Computed values

Calculations on Al₄Se₃S (P3m1, no. 156) with PBE+D3(BJ) yield a volume of 24 Å³/atom.

Calculations on HfSnO₄ (R-3m, no. 166) with DFT-r2SCAN yield a volume of 11 Å³/atom.

Calculations on hcp Hf with revPBE yield a volume of 23 Å³/atom. Measurements on Hf (P63/mmc) find a volume of 22.38 Å³/atom (diffraction).

Calculations on SnSi₃C₄ (P-43m, no. 215) (under biaxial strain of -0.5% in the (111) plane) with GFN1-xTB (tight binding) yield a volume of 12 Å³/atom.

With DFT-PBEsol, we obtain for InGaAl₄P₆ (P3m1, no. 156) a volume of 21 Å³/atom.

Calculations on spinel V₃O₄ with DFT-PBE (remark: not the ground state) yield a volume of 11 Å³/atom.

With PET-OMAD-S (machine-learned potential), we obtain for Ti₄O₅ (I4/m, no. 87) a volume of 10 Å³/atom.

Calculations on α-Sn (Fd-3m) with DFT-PBEsol yield a volume of 35 Å³/atom. Experiment gives it a volume of 34.19 Å³/atom (diffraction).

Calculations on TaSbS₅ (I4mm, no. 107) with SevenNet-l3i5 (machine-learned potential) yield a volume of 38 Å³/atom.

Calculations on NiW (Pmm2, no. 25) (under biaxial strain of -1% in the (001) plane) with PET-OMat-S (machine-learned potential) yield a volume of 13 Å³/atom.

With WC, we obtain for rutile MgF2 (P42/mnm) (-4.5% uniaxial strain along [100]) a volume of 11 Å³/atom. As measured, unstrained MgF2 (P42/mnm) has a volume of 10.88 Å³/atom (diffraction).

Calculations on Ta₃NbS₁₀ (P4mm, no. 99) with DFT-PBE yield a volume of 34 Å³/atom.

Calculations on InGaO₃ (Cm, no. 8) (under biaxial strain of -1.5% in the (100) plane) with DFT-PBE yield a volume of 12 Å³/atom. When unstrained InGaO3 (P63/mmc) is measured, the volume is 11.42 Å³/atom (diffraction).

Calculations on Ag₂O₃ (Pn-3m, no. 224) with r2SCAN+D3(BJ) yield a volume of 13 Å³/atom. When Ag2O3 (Fdd2) is measured, the volume is 12.36 Å³/atom (diffraction).

Calculations on Au₅AgSn₆ (P-3m1, no. 164) with DFT-PBEsol yield a volume of 23 Å³/atom.

Calculations on SiO₂ (Cc, no. 9) (uniaxially strained by -1.2% along [010]) with DFT-r2SCAN yield a volume of 15 Å³/atom. In the lab, unstrained SiO2 (Cc) shows a volume of 14.74 Å³/atom (diffraction).